A sheet of AlBN2 was studied in PBE+D3 (remark: without LO-TO splitting), where its top zone-centre optical mode equals 1269 cm⁻¹.
ordered AlP$_{0.25}$As$_{0.75}$ in Amm2 (under +1.8% shear between [001] and [010]) was studied in GFN1-xTB (tight binding) (remark: without LO-TO splitting), where its top zone-centre optical mode equals 395 cm⁻¹.
Within revPBE, zinc-blende InAs in F$\bar{4}$3m (remark: without LO-TO splitting) is found to have a top zone-centre optical mode of 194 cm⁻¹. When InAs (F-43m) is measured, the highest zone-centre phonon is 216.3 cm⁻¹ (Raman line scan).
Within PBEsol, Y2O2Te in I4/mmm (+2% biaxial strain in the (001) plane) (remark: without LO-TO splitting) is found to have a top zone-centre optical mode of 491 cm⁻¹.
Within PBEsol, Ga$_4$PAs$_2$Sb in Pmm2 (remark: without LO-TO splitting) is found to have a top zone-centre optical mode of 349 cm⁻¹.
titanium oxide (TiO$_2$) in P3$_2$21 was studied in MACE-MPA-0 (machine-learned potential) (remark: without LO-TO splitting), where its top zone-centre optical mode equals 922 cm⁻¹. Experiment gives TiO2 (rutile, P42/mnm) a highest zone-centre phonon of 826 cm⁻¹ (Raman-active B2g mode).
cesium gold copper oxide (Cs$_2$AuCuO$_2$) in C2/m was studied in PBE+U+D4 (remark: without LO-TO splitting), where its top zone-centre optical mode equals 557 cm⁻¹.
Al$_4$NPAs$_2$ in R3m was studied in MACE-MPA-0 (machine-learned potential) (remark: without LO-TO splitting), where its top zone-centre optical mode equals 645 cm⁻¹.
nitratine (NaNO3) in R-3c (+1.5% biaxial strain in the (0001) plane) was studied in PBEsol (remark: without LO-TO splitting), where its top zone-centre optical mode equals 1409 cm⁻¹. Experimentally, NaNO3 (R-3c) has a highest zone-centre phonon of 1384 cm⁻¹ (powder, film, micro-Raman).
CdZnSe2 in P-4m2 (on the lattice of CdZnS2) was studied in PBE (remark: without LO-TO splitting), where its top zone-centre optical mode equals 251 cm⁻¹.
ordered In$_{0.5}$Ga$_{0.5}$N in R3m was studied in MACE-MPA-0 (machine-learned potential) (remark: without LO-TO splitting), where its top zone-centre optical mode equals 636 cm⁻¹.
NbFeSb in F-43m (+6.75% shear strain between [001] and [110]) was studied in PET-OMat-S (machine-learned potential) (remark: without LO-TO splitting), where its top zone-centre optical mode equals 285 cm⁻¹.
Within PBE, a sheet of Bi2S3 (remark: without LO-TO splitting) is found to have a top zone-centre optical mode of 255 cm⁻¹.
nickel silicide (NiSi) in Pmmn (+2.4% equibiaxial strain in (100)) was studied in LDA (remark: without LO-TO splitting), where its top zone-centre optical mode equals 391 cm⁻¹. Experiment gives NiSi (Pnma) a highest zone-centre phonon of 398 cm⁻¹ (film, Raman scattering at room temperature).
Within Tersoff (force field), ordered Si$_{0.5}$Ge$_{0.5}$ in P$\bar{3}$m1 (+1.2% equibiaxial strain in (0001)) (remark: without LO-TO splitting) is found to have a top zone-centre optical mode of 509 cm⁻¹. As measured, Si0.5Ge0.5 (diamond-type random alloy, Fd-3m) has a highest zone-centre phonon of 490 cm⁻¹ (film, 300 K, Raman scattering).
fluorite-type CoSi$_2$ (-1.5% equibiaxial strain in (001)) was studied in PBEsol (remark: without LO-TO splitting), where its top zone-centre optical mode equals 360 cm⁻¹.
MnSiO$_3$ in R$\bar{3}$ was studied in SevenNet-0 (machine-learned potential) (remark: without LO-TO splitting), where its top zone-centre optical mode equals 760 cm⁻¹.
Within GFN1-xTB (tight binding), Al$_3$Ga$_2$P$_4$As in R3m (remark: without LO-TO splitting) is found to have a top zone-centre optical mode of 400 cm⁻¹.
strontium oxide (SrO$_2$) in I4/mmm (in the unit cell of SrN$_2$) was studied in r2SCAN (remark: without LO-TO splitting), where its top zone-centre optical mode equals 988 cm⁻¹. In experiments on unstrained SrO2 (I4/mmm), the highest zone-centre phonon is 865 cm⁻¹ (powder, Raman).
CaSnMoO6 in P312 was studied in PBEsol (remark: without LO-TO splitting), where its top zone-centre optical mode equals 732 cm⁻¹.
Within PBE, CO$_2$ in Fd$\bar{3}$m (remark: without LO-TO splitting) is found to have a top zone-centre optical mode of 1350 cm⁻¹. Measurements on CO2 (alpha-CO2 (cubic), Pa-3) find a highest zone-centre phonon of 2344 cm⁻¹ (film, 65 K, infrared transmission spectroscopy).
InBN2 in R3m was studied in PET-OMat-S (machine-learned potential) (remark: without LO-TO splitting), where its top zone-centre optical mode equals 1141 cm⁻¹.
ScCu$_2$ intermetallic in I4/mmm (+1.6% biaxial strain parallel to (001), zero out-of-plane strain) was studied in PET-MAD-S 1.6 (machine-learned potential) (remark: without LO-TO splitting), where its top zone-centre optical mode equals 245 cm⁻¹.
Within PBEsol, Ta2NbN3 in P-6 (remark: without LO-TO splitting) is found to have a top zone-centre optical mode of 689 cm⁻¹.